Calculated properties

At the GGA-PBEsol level, NaIn3P2Se2 (P-4m2) shows a frequency of the lowest Γ-point optical mode (negative values denote imaginary frequencies) of 35.20 cm^-1. At the HSE06+D3 level, H4GeNCl3 (R3) (at 0.5 GPa) shows a calculated energy gap of 3.22 eV. At the SCAN level, Zr3W2AlC2 (P3m1) shows a density of states N(E) averaged over approximately E_F ± 0.2 eV of 0.681 states/eV per atom. According to HSE, Cs2KRbS2 (P-4m2) has an electron band mass of 0.36 m0. According to r²SCAN+SOC, CaZrBi2 (R-3m) has a density of states N(E) averaged over approximately E_F ± 0.2 eV of 0.262 states/eV per atom and an average v_F of 5.223 10⁵ m/s. According to HSE, YBiO4 (P2/c) has a calculated energy gap of 2.16 eV. According to LDA, fluorite-type Al2Cu has a cell volume per atom of 15.2 Å3/atom. In experiments on Al2Cu (I4/mcm), the volume is 14.96 Å³/atom (diffraction). According to SCAN+rVV10, WPtCu (P-6m2) has a ΔH_f of -0.14 eV per atom. According to SCAN, SrCa3Mg6Ga2 (R3m) (remark: doubtful: it includes the strain energy of another functional's geometry) has a ΔH_f of -0.22 eV per atom. At the optB88-vdW level, SnAs2Te4 (R-3m) shows a ΔH_f of -0.08 eV per atom. At the HSE level, HfTi2SiO8 (Imm2) shows a calculated smallest direct gap of 3.418 eV. At the PBEsol+SOC level, Ir2CdAl (P4/mmm) shows a density of states N(E) averaged over approximately E_F ± 0.2 eV of 0.430 states/eV per atom. According to vdW-DF-cx, SrRhIrGe2 (I-4m2) (remark: doubtful: it includes the strain energy of another functional's geometry) has a ΔH_f of -0.72 eV per atom. At the vdW-DF-C09 level, CuSiO3 (Pmma) (-1% biaxial strain in the (001) plane) (remark: not the ground state) shows a net spin moment of 0.20 μ_B/atom. According to PET-OMat-S (machine-learned potential), Rh3Al2In (P4/mmm) has a bulk elastic modulus of 169 GPa. According to r²SCAN+rVV10, Zr2MoSe3Te3 (P3m1) has a frequency of the lowest Γ-point optical mode (negative values denote imaginary frequencies) of 22.27 cm^-1. According to optB88-vdW, Sr2FeO2F2 (I4/mmm) (-3.6% uniaxial strain along [110], other dimensions held) has a density of states N(E) averaged over approximately E_F ± 0.2 eV of 0.330 states/eV per atom, an electron spin polarization in an energy window around E_F of -73.28 % and a maximum spin magnetic moment on a single atom of 2.865 Bohr magnetons. At the rVV10 level, InSb3SeTe5 (R3m) shows a ΔH_f of -0.18 eV per atom. According to LDA, GaAl4As5 (Cm) has a hole effective mass m_h* harmonically averaged over directions of 0.209 m0. According to WC, ordered Cs0.5Rb1.5Se (P-4m2) (on the lattice of CsRb3S2) has a calculated smallest direct gap of 2.036 eV. At the BEEF-vdW level, BeCuAgSiS4 (I-4) shows a cell volume per atom of 18.5 Å3/atom. At the GGA-PBEsol level, La2VNiO6 (R-3) (remark: not the ground state) shows a ρ_calc of 6.978 g/cm^3, a mean nearest-neighbor separation of 2.018 Å, an a-axis lattice constant of 5.527 Å, a c of 13.05 Å and an average nearest-neighbor distance at the 6-coordinate V site of 1.911 Å. According to GGA-PBEsol, CuIn2PSe2 (I-4m2) (at 4 GPa) (remark: without LO-TO splitting) has a highest-frequency Γ mode without LO–TO splitting of 333 cm^-1. At the PET-OMat-S (machine-learned potential) level, Mg3Zn4S7 (R3m) (remark: without LO-TO splitting) shows a highest-frequency Γ mode without LO–TO splitting of 399 cm^-1.